Simulation summary

## In<sub>3</sub>GaSe<sub>3</sub>S in P3m1, cadmium dopant on a gallium site, -1.6% biaxial strain in the (0001) plane (indexed on the ordered cell), 1 in 4
PBEsol+D3(BJ) results
remark: doubtful
total spin moment per cell: 0.000 Bohr magnetons
highest spin moment of any atom: 0.000 Bohr magnetons

## hexagonal close-packed Lu, (0001) surface plane, 10.9 Å slab
MS2 results
work function Φ: 3.49 eV
measured: Lu (P63/mmc): work function 3.3 eV (experimental value quoted from Michaelson's 1977 compilation)

## A15 Ta<sub>3</sub>Ge, neutral germanium antisite on the tantalum site, simulation box of 32 atoms
r²SCAN results
average outward displacement of the defect's nearest neighbors: 0.039 Å
max. displacement of host atoms: 0.138 Å

## YScNb<sub>2</sub>O<sub>8</sub> in P2
r2SCAN+D3(BJ)-ATM results
computed E<sub>g</sub>: 4.01 eV

## Ga<sub>4</sub>SbAs<sub>3</sub> in P3m1, neutral missing gallium atom (site 4 of 4), 32-atom cell, chemical potentials of the pure elements
PET-OMat-S (machine-learned potential) results
energy of formation: 1.60 eV

## BiSbS<sub>3</sub> in Cm, 2D sheet, 2-layer-thick film
LAK results
remark: doubtful
ionization energy: 6.25 eV

## cinnabar-type CdTe, (10-10) surface plane, 9.1 Å slab
PET-OMat-S (machine-learned potential) results
specific surface energy: 0.27 J/m^2

## Ga<sub>3</sub>P<sub>2</sub>As in I-4m2
PBEsol results
V/N: 20.9 Å^3/atom

## CoCuAl<sub>2</sub> in P4/mmm, (110) surface plane, 8.0 Å slab
rev-vdW-DF2 results
computed E<sub>g</sub>: 0.00 eV

## eta-MgZn2 in P63/mmc, (10-10) surface, 13.4 Å film
r²SCAN results
DOS within ~0.2 eV of E<sub>F</sub>: 0.314 states/eV per atom

## Cs<sub>2</sub>PbGeI<sub>6</sub> in Fm-3m
PBEsol results
lattice parameter a: 12.08 Å
theoretical density: 4.924 g/cm³
mean nearest-neighbour (NN) spacing: 3.209 Å
mean bond length at the I site for 2-fold coordination: 3.020 Å

## MgZn<sub>2</sub>O<sub>3</sub> in Pmm2, yttrium dopant on a magnesium site, 1 out of 8
PBEsol results
ΔE<sub>sub</sub>: -0.92 eV

## Rb<sub>2</sub>Se<sub>3</sub> in Cmc2<sub>1</sub>
PBEsol results
computed E<sub>g</sub>: 0.63 eV

## Ge<sub>3</sub>Si<sub>3</sub>N<sub>8</sub> in Cc, neutral missing nitrogen atom (site 2 of 8), simulation box of 28 atoms
PBE results
average outward displacement of the defect's nearest neighbors: -0.022 Å
max. displacement of host atoms: 0.190 Å

## CuInSSe in R3m, (11-20) surface plane, 6.0 Å slab
PBE results
ionization energy: 4.86 eV

## CoAgCu in P2<sub>1</sub>/m, (010) surface plane, 4.0 Å slab
PBE results
specific surface energy: 1.29 J/m^2